Calculated properties

compound  space group  theory  remark  calculated bandgap [eV]  measured
keatite (SiO2)  No. 96  HSE06  -  7.60  SiO2 (amorphous, fused silica): band gap = 9.0 eV (298 K)
GeSb2Te4  No. 160  r2SCAN+D4  without spin-orbit coupling  0.29  -
Zn3ScAlO6  R3m  HSE06  -  3.90  -
HfCo3Al2  No. 164  r²SCAN  -  0.00  -
Sr2PdO3  No. 71  HSE06  -  2.07  -
BiOS  I4/mmm  HSE06  -  1.09  -
γ-Fe2SiO4  Fd-3m  r2SCAN+U  -  2.61  -
pre-perovskite PbTiO3  No. 87  HSE06  -  3.61  -
Tl3F5  Pnma  r2SCAN0  -  4.82  -
Hg3BeTe4  No. 215  HSE06  -  0.93  -
HgGaON  No. 29  HSE06  -  1.90  -
Mn3Ni9Ga4  No. 123  r²SCAN  -  0.00  -
GaAlN2  P3m1  HSE06  -  4.05  -
CdSc2O4  No. 227  DD-RSH-CAM with spin-orbit coupling  -  5.77  -
AgSnF6  P-1  HSE06  -  2.88  -
Na2Ca3I8  No. 166  HSE06  -  4.94  -
wulfenite (PbMoO4)  No. 88  HSE06  -  3.74  -
Hg3BeS4  No. 121  HSE06  -  1.39  -
CdSnSbP  No. 9  HSEsol  -  0.62  -
La2Mn2O3Se2  No. 139  HSE06  -  2.50  optical gap = 1.56 eV (single crystal, dark exciton)
BiSb2Te3  No. 164  r2SCAN+rVV10  -  0.00  -
MgRuSn2  No. 136  r²SCAN  -  0.12  -
Ba3ZnTa2O9  No. 164  DD-r2SCANH with spin-orbit coupling  -  5.75  -
Sr3Pd2Sn7  No. 65  r²SCAN  -  0.00  -
KCuZnTe2  No. 119  DD-r2SCANH with spin-orbit coupling  -  2.09  -
CdGeN2  Pna21  HSE06  -  2.27  -
CaCrF6  No. 148  r2SCANh  -  2.24  -
LiYMgWO6  No. 4  r²SCAN  -  4.05  -
huntite-type ErFe3(BO3)4  No. 155  r2SCAN+U  4f levels left out  2.71  -
Ho3FeO6  No. 148  HSE06  4f levels left out  3.93  -
InSbTe3  No. 160  HSE06  -  0.65  -
Ba3NiTa2O9  No. 164  r2SCAN+U  -  3.98  -